According to DFT (r2SCAN), Na2AsS2 [C2/m, #12] has an average volume per atom of 24.1 A^3/atom.
At the DFT (r2SCAN) level, CrW3O12 [P1] shows an average volume per atom of 12.8 A^3/atom.
At the DFT (r2SCAN) level, Pd8GaSn2 [Immm, #71] shows an average volume per atom of 16.2 A^3/atom.
At the r2SCAN+rVV10 level, La4Sb3Te [I4/mmm, #139] shows an average volume per atom of 34.5 A^3/atom.
At the DFT (r2SCAN) level, Hf3Ti [Imm2, #44] shows an average volume per atom of 21.1 A^3/atom.
At the DFT (r2SCAN) level, BaLaAg2 [P2_1/m, #11] shows an average volume per atom of 31.7 A^3/atom.
At the r2SCAN+U level, KCo(SO4)2 [C2/m, #12] shows an average volume per atom of 13.5 A^3/atom.
At the r2SCAN+rVV10 level, RbCrP2Se4S3 [C2, #5] shows an average volume per atom of 25.7 A^3/atom.
According to DFT (r2SCAN), BaNiO3-type BaTiS3 has an average volume per atom of 23.3 A^3/atom. As measured, it has a volume of 22.92 Å³/atom (diffraction).
According to DFT (r2SCAN), NaSrLaH6 [P3] has an average volume per atom of 13.9 A^3/atom.
According to DFT (r2SCAN), CuNb2O6 [C2/m, #12] has an average volume per atom of 12.1 A^3/atom. Experimentally, CuNb2O6 (Pbcn) has a volume of 11.26 Å³/atom (diffraction).
At the DFT (r2SCAN) level, ThReB4 [Cmmm, #65] shows an average volume per atom of 11.2 A^3/atom.
At the r2SCAN+U+rVV10 level, Fe2O(SO4)2·7H2O [P-1, #2] shows an average volume per atom of 9.5 A^3/atom. As measured, it has a volume of 10.00 Å³/atom (diffraction).
At the DFT (r2SCAN) level, Y3Pt12Ga [P4/mmm] shows an average volume per atom of 16.6 A^3/atom.
At the r2SCAN+rVV10 level, Mg3Ga2Se6 [R3, #146] shows an average volume per atom of 26.1 A^3/atom.
At the DFT (r2SCAN) level, Y3GeSe2 [Immm, #71] shows an average volume per atom of 24.6 A^3/atom.
At the r2SCAN+rVV10 level, C19H12Cl2N2O4 [P-1] shows an average volume per atom of 10.8 A^3/atom.
According to DFT (r2SCAN), Yb2Ge2O7 [Fd-3m] has an average volume per atom of 10.8 A^3/atom. In experiments on Yb2Ge2O7 (Fd-3m), the volume is 10.78 Å³/atom (diffraction).
At the DFT (r2SCAN) level, ZrCu4Al8 [I4/mmm, #139] shows an average volume per atom of 14.5 A^3/atom.
At the DFT (r2SCAN) level, Cs3PdH5 [P4/mbm] shows an average volume per atom of 23.2 A^3/atom.
At the r2SCAN+rVV10 level, CsPtO2 [Cmcm, #63] shows an average volume per atom of 23.8 A^3/atom.
At the DFT (r2SCAN) level, CaNiAsN [P4/nmm, #129] shows an average volume per atom of 14.8 A^3/atom.
According to DFT (r2SCAN), Ti3Cu4Ga2 [C2/m, #12] has an average volume per atom of 13.9 A^3/atom.
According to r2SCAN+rVV10, RbAsTe2 [P1, #1] has an average volume per atom of 37.3 A^3/atom.
At the r2SCAN+U+rVV10 level, Ag2Cu2Cl5 [P2_1/m, #11] shows an average volume per atom of 20.8 A^3/atom.
At the r2SCAN+rVV10 level, C13H11N3O2 [P-1, #2] shows an average volume per atom of 9.3 A^3/atom.
According to DFT (r2SCAN), MgPt2 [Cmcm, #63] has an average volume per atom of 15.4 A^3/atom.
At the DFT (r2SCAN) level, Gd2(CN2)NBr [Cmmm, #65] shows an average volume per atom of 16.6 A^3/atom.
According to r2SCAN+rVV10, Cs2SrBrCl3 [Immm, #71] has an average volume per atom of 40.5 A^3/atom.
According to r2SCAN+U, Li6Mn2O5F2 [P1] has an average volume per atom of 9.3 A^3/atom.
According to DFT (r2SCAN), Ag3SBr [Cmcm, #63] has an average volume per atom of 22.5 A^3/atom.
At the DFT (r2SCAN) level, Ba2Eu(AsO4)2 [R-3m, #166] shows an average volume per atom of 15.3 A^3/atom.